First-principles data

1. BaMg₂Sb₂ (space group P-3m1, #164), -1.6% (0001) biaxial strain: PET-OMAD-S+D3(BJ) (machine-learned potential) volume 30 Å³/atom [experiment: unstrained BaMg2Sb2 (P-3m1): volume = 31.92 Å³/atom (diffraction)]
2. B1 NbC, -0.8% (111) biaxial strain: DFT (r2SCAN) volume 11 Å³/atom [experiment: unstrained NbC (Fm-3m): volume = 11.16 Å³/atom (diffraction)]
3. Mo3W (space group Fm-3m): WC (remark: doubtful: it includes the strain energy of another functional's geometry) energy of mixing from Mo and W in the Im-3m structure -5.341 meV/atom
4. ordered In₀.₅Al₀.₅N (space group R3m, #160), -1.5% (0001) biaxial strain: DFT-PBE hole mass (harmonic mean over directions) 0.352 m_e
5. TiTaW₂ (space group P4mm, #99): SevenNet-0 (machine-learned potential) (remark: without LO-TO splitting) highest zone-center phonon 217 cm-1
6. Ag₂ZnGe (space group F-43m, #216): BLYP formation energy 0.2 eV/atom
7. SrHgO2 (space group R-3m), -0.75% biaxial strain in the (0001) plane: DFT (LDA) volume 19 Å³/atom [experiment: unstrained SrHgO2 (P3221): volume = 20.14 Å³/atom (diffraction)]
8. inverse perovskite LiBaF₃: DFT-PBEsol (remark: without LO-TO splitting) highest zone-center phonon 381 cm-1